Simulation summary

α-Ti (space group P63/mmc) was studied in AM05, where its volume equals 16.7 Å³ per atom. As measured, it has a volume of 17.66 Å³/atom (diffraction).
Within PET-OMat-S (machine-learned potential), zircon-type HfSiO4 is found to have a volume of 11.0 Å³ per atom. In experiments on HfSiO4 (I41/amd), the volume is 10.73 Å³/atom (diffraction).
NbTa3 (space group P4/mmm, No. 123) was studied in DFT-LDA, where its volume equals 17.2 Å³ per atom.
zinc-blende GaAs (space group F-43m, No. 216) (ε_[001] = +1.5%, uniaxial) was studied in DFT (PBEsol), where its volume equals 23.2 Å³ per atom. In experiments on unstrained GaAs (F-43m), the volume is 22.59 Å³/atom (diffraction).
rutile PbO2 (1.5 GPa) was studied in r2SCAN meta-GGA, where its volume equals 14.0 Å³ per atom. Experiment gives PbO2 (P42/mnm) at ambient pressure a volume of 13.87 Å³/atom (diffraction).
Within AM05, hcp Y (space group P63/mmc, No. 194) is found to have a volume of 31.7 Å³ per atom. Experimentally, Y (P63/mmc) has a volume of 33.79 Å³/atom (diffraction).
Within r2SCAN meta-GGA, fluorite CdF2 is found to have a volume of 13.1 Å³ per atom. Experiment gives it a volume of 13.03 Å³/atom (diffraction).
α-LiAlO2 was studied in PBE+D4, where its volume equals 8.0 Å³ per atom. In the lab, LiAlO2 (P41212) shows a volume of 10.43 Å³/atom (345 K, diffraction).
orthorhombic SiS2 (biaxially strained by +1.2% in the (100) plane) was studied in MACE-MPA-0+D3(BJ) (machine-learned potential), where its volume equals 24.6 Å³ per atom. Experiment gives unstrained SiS2 (Ibam) a volume of 24.96 Å³/atom (diffraction).
Within DFT (PBEsol), rock-salt NaF (space group Fm-3m, No. 225) is found to have a volume of 12.5 Å³ per atom. Measurements on it find a volume of 12.49 Å³/atom (341 K, diffraction).
In2AlPAs2 (space group I-4m2, No. 119) was studied in DFT-LDA, where its volume equals 24.7 Å³ per atom.
TaPd2 (space group Immm, No. 71) was studied in DFT-LDA, where its volume equals 14.9 Å³ per atom. Experimentally, it has a volume of 15.36 Å³/atom (diffraction).